Calculated properties

formula & symmetry & system & functional & remark & result & measured \\
\hline
ilmenite NiTiO3 & R-3 & (0001) surface, 9.2 Å film & r2SCAN meta-GGA & - & largest on-site spin moment 1.627 μ_B & - \\
zirconium boride ZrB$_{2}$ & - & slab cut parallel to the (11$\bar{2}$0) plane, ~8 Å thick & WC & - & work function Φ 3.77 eV & - \\
Fe & - & slab cut parallel to the (111) plane, ~7 Å thick, outermost Fe replaced by Ru & r2SCAN meta-GGA & doubtful & work function Φ 4.09 eV & - \\
2H-S$_{2}$Sn & - & two-dimensional crystal, 5 monolayers & PBE+D3(BJ) & - & hole effective mass (harmonic mean over directions) 1.933 mₑ & - \\
Sb$_{2}$SnTe$_{4}$ & R$\bar{3}$m & - & MACE-MPA-0 (machine-learned potential) & doubtful: it includes the strain energy of another functional's geometry & formation energy from the elements -0.21 eV per atom & formation enthalpy = -143.6 kJ/mol, or -0.2126 eV/atom (powder, 298 K, EMF of concentration cells) \\
tantalum tungsten silicide TaWSi$_{4}$ & Cmmm & (0 1 0) facet, 15.9-Å-thick slab & DFT (PBEsol) & - & avg. NN distance r$_{NN}$ 2.575 Å; extent of the slab's atomic coordinates along the surface normal 14.32 Å; shortest interatomic contact 2.526 Å & - \\
Ru2Ir & - & (0001) film, about 13 Å thick ({111} on the underlying cubic axes) & RPBE & - & work function Φ 4.80 eV & - \\
ordered Mo$_{0.75}$W$_{0.25}$S$_{2}$ & - & two-dimensional crystal & GFN1-xTB (tight binding) & doubtful: the cell and its end members may not have kept one structure & enthalpy of mixing from the two-dimensional end members MoS$_{2}$ and WS$_{2}$ of the same structure type -3.990 meV atom⁻¹ & - \\
MgSSeSn (11$\bar{2}$0) & R3m & 3.9-Å-thick slab & DFT-LDA & - & γ$_{surf}$ 0.33 J m-2 & - \\
ordered Ta$_{3}$Sn$_{0.5}$Ge$_{0.5}$ & Pm$\bar{3}$ & neutral vacant Ta site, supercell of 32 atoms & DFT-LDA & doubtful & density of states N(E) averaged over approximately E$_{F}$ ± 0.4 eV 0.858 states/eV per atom & - \\
AlGe$_{10}$Si & P1 & pair arrangement: intermediate & DFT (PBEsol) & - & cell parameter a 7.973 Å; cell length b 7.994 Å; lattice parameter c 10.70 Å; minimum distance between the two aluminum atoms 3.957 Å & - \\
Zr3Ta2C5 & R-3m & - & r2SCAN meta-GGA & - & density of states N(E) averaged over approximately E$_{F}$ ± 0.4 eV 0.247 states/eV per atom & - \\
ilmenite O$_{3}$SnZn & - & - & DFT (PBE) & - & formation energy from the elements -1.51 eV per atom & - \\
lithium tantalum niobium oxide Li$_{2}$TaNbO$_{6}$ & R3 & - & DFT (PBEsol) & - & mean high-frequency relative permittivity 4.372; isotropically averaged refractive index n(λ → ∞) 2.091; double refraction (n$_{e}$ − n$_{o}$) -0.392 & - \\
strontium copper phosphide SrCuP & P6$_{3}$/mmc & neutral vacant Sr site, supercell of 24 atoms & r2SCAN meta-GGA & - & mean outward relaxation of the nearest neighbours around the defect -0.021 Å; largest atomic shift in the host crystal 0.075 Å & - \\
C14 Mn$_{2}$Sc (10$\bar{1}$0) & - & 12.6-Å-thick slab & DFT (PBEsol) & doubtful & γ$_{surf}$ 2.21 J m-2 & - \\